Simulation summary

1. C11H15N3O6 (P-1): r2SCAN+rVV10 volume 8.7 Å³ per atom
2. Hg2PdF6 (P4_2/mnm): DFT (r2SCAN) volume 15.8 Å³ per atom
3. BaMnGa2Ge (P4/mmm): DFT (r2SCAN) volume 22.1 Å³ per atom
4. Ba2Ag3Sn (Fmmm): DFT (r2SCAN) volume 31.5 Å³ per atom
5. Cs2Tm2HfTe6 (C2/m): r2SCAN+rVV10 volume 39.1 Å³ per atom
6. HfNi2Cu (I4/mmm): DFT (r2SCAN) volume 13.0 Å³ per atom
7. Y2Ni4PdGa3 (P-4m2): DFT (r2SCAN) volume 15.9 Å³ per atom
8. Ba2CeWO6 (P-1): r2SCAN+U volume 15.8 Å³ per atom
9. Pd6CuAg2 (Fmmm): DFT (r2SCAN) volume 15.1 Å³ per atom
10. Ca2Au3Sb (Fmmm): DFT (r2SCAN) volume 24.2 Å³ per atom
11. Cs6Au3H2Cl (C2/m): r2SCAN+rVV10 volume 40.0 Å³ per atom
12. Ca3Zn3Ga (C2/m): DFT (r2SCAN) volume 23.9 Å³ per atom
13. La5Ni2Zn (I4/mcm): DFT (r2SCAN) volume 27.0 Å³ per atom
14. ScNi5Ga7 (Imm2): DFT (r2SCAN) volume 13.4 Å³ per atom
15. NdErSe3 (Cmcm): r2SCAN+rVV10 volume 26.1 Å³ per atom
16. Ag11Sb3 (Amm2): DFT (r2SCAN) volume 19.1 Å³ per atom
17. Sr2Cu2TeO6Br2 (P2_1/c): r2SCAN+U volume 17.8 Å³ per atom; vs experiment: volume = 17.55 Å³/atom (291 K, diffraction)
18. Sc2SnO (Pnma): DFT (r2SCAN) volume 19.5 Å³ per atom
19. Ca8BiSb5 (I-4): r2SCAN+rVV10 volume 30.2 Å³ per atom
20. ordered AuBr0.75Cl0.25 (Cmm2): r2SCAN+rVV10 volume 26.5 Å³ per atom
21. Ti2Ni2In (P4_2/mnm): DFT (r2SCAN) volume 14.7 Å³ per atom
22. C16H11AgF2N3O2P (P-1): r2SCAN+rVV10 volume 11.1 Å³ per atom
23. K3LaTb2Se6 (C2/m): r2SCAN+rVV10 volume 29.7 Å³ per atom
24. Ti5Ni3 (I4/mcm): DFT (r2SCAN) volume 14.3 Å³ per atom